Simulation summary

## Ru₂GaAl in P4/mmm
vdW-DF-cx results
volume: 13.4 A^3/atom

## Mn₃FeNi₂Ge₂ in Fmmm
PBEsol results
volume: 11.6 A^3/atom

## Ba₂SbBr in R-3m
PBEsol results
volume: 40.5 A^3/atom

## MoPt₃ in P6₃/mmc
PBEsol results
volume: 15.0 A^3/atom

## Ce₄Mn₄SiGe₃ in I4mm, at p = 10 GPa
MACE-MPA-0 (machine-learned potential) results
volume: 17.3 A^3/atom

## NaMnSe₂ in I-4m2
PBEsol results
volume: 22.6 A^3/atom

## AgNaSn2Br6 in R3
HSE06 results
volume: 34.8 A^3/atom

## Sc2AlN3 in I4/mmm, at 4.5 GPa
HSE06 results
volume: 10.3 A^3/atom

## KCoO₂ in P4/nmm
r2SCAN+rVV10 results
remark: not the ground state
volume: 14.1 A^3/atom
measured: volume = 14.36 Å³/atom (diffraction)

## Ta₂HfSi₃C₆ in P3m1
MACE-MPA-0 (machine-learned potential) results
volume: 12.7 A^3/atom

## Sc₂Nb₂SnGe in Imma
r2SCAN results
volume: 20.3 A^3/atom

## NaYAs₂O₇ in C2
PET-OMAD-S (machine-learned potential) results
volume: 14.7 A^3/atom

## ZrTiNi₂Ge₄ in P4mm, at p = 20 GPa
MS0 results
volume: 13.4 A^3/atom

## HfPtCuIn in F-43m
mBEEF results
volume: 16.6 A^3/atom

## ZrWS₂Te₂ in P3m1
optB88-vdW results
volume: 24.2 A^3/atom

## TiHg in P4/nmm
HSE06 results
volume: 19.0 A^3/atom
measured: TiHg (P4/mmm): volume = 18.29 Å³/atom (diffraction)

## CuAl₃As₂Se₂ in P-4m2
PBEsol results
volume: 22.1 A^3/atom

## H₄GeNCl₃ in R3
rVV10 results
remark: doubtful: it relaxed to a cell whose proportions differ from the given one's by over 8%
volume: 17.2 A^3/atom

## Be₂PN₃ in Cmc2₁, at p = 10 GPa
r2SCAN results
volume: 7.5 A^3/atom

## HfZrN₂ in P6₃/mmc
vdW-DF3-opt1 results
volume: 11.7 A^3/atom

## wurtzite AlN in P63mc, +1% uniaxial strain along [0001]
PBEsol results
volume: 10.5 A^3/atom
measured: unstrained AlN (P63mc): volume = 10.43 Å³/atom (diffraction)

## MgAg₂Al₂ in C2/m, at p = 4.5 GPa
PBEsol results
volume: 16.4 A^3/atom

## LaZr2Zn in P4/mmm
AM05 results
volume: 22.2 A^3/atom

## Rb₂ZnO₂ in I4/mmm
PBEsol+D3(BJ) results
volume: 20.9 A^3/atom
measured: Rb2ZnO2 (P21/c): volume = 21.15 Å³/atom (diffraction)